According to rigid-ion Morse (force field), ilmenite-type manganese metastannate has a mean atomic volume of 12 Å^3/atom. When MnSnO3 (R-3) is measured, the volume is 12.02 Å³/atom (diffraction).

According to DFT (PBEsol), MgAl₃B₈ (Pmmm) has a bulk modulus K of 186 GPa.

At the DFT-LDA level, Mg₂Zn₃O₅ (Imm2) (-2.25% biaxial strain parallel to (001)) shows a calculated direct gap Eg,dir of 1.740 eV. In experiments on Zn0.6Mg0.4O (alloy, wurtzite, P63mc), the optical gap is 4.35 eV (film, 298 K, direct-gap plot, excitonic edge, barrier layer, optical transmittance).

At the DFT (PBE) level, Pt₃NiSi₄ (Pmc2₁) (-0.75% biaxial strain parallel to (001)) shows a mean atomic volume of 14 Å^3/atom.

At the r2SCAN meta-GGA level, KMgP (P4/nmm) (-4.5% biaxial strain parallel to (110)) shows a calculated bandgap of 2.4 eV.

According to LAK, cubic barium metatitanate has a ΔE relative to Amm2 of 7.68 meV atom⁻¹.

According to r2SCAN+D3(BJ), Ge₃C (P3m1) has a calculated bandgap of 0.0 eV.

At the LDA (VWN) level, Ge₂Ga₂Te₅ (P3̄m1) shows a density of states at the Fermi energy of 0.429 states/eV per atom.

According to DFT-LDA, ThMnSe₃ (Cmcm) (remark: not the ground state; doubtful: it includes the strain energy of another functional's geometry) has a ΔHf of -1.1 eV per atom.

At the PBE+D3(BJ) level, W₂Ti₂S₃Se₅ (P3m1) shows a mean atomic volume of 19 Å^3/atom.

At the SevenNet-l3i5 (machine-learned potential) level, Cd3SeTe2 (P-3m1) shows a mean atomic volume of 27 Å^3/atom.

At the r2SCAN meta-GGA level, orthorhombic rhodium monogermanide ([100] axis strained uniaxially by +0.8%) shows a mean atomic volume of 15 Å^3/atom. When unstrained RhGe (Pnma) is measured, the volume is 15.01 Å³/atom (diffraction).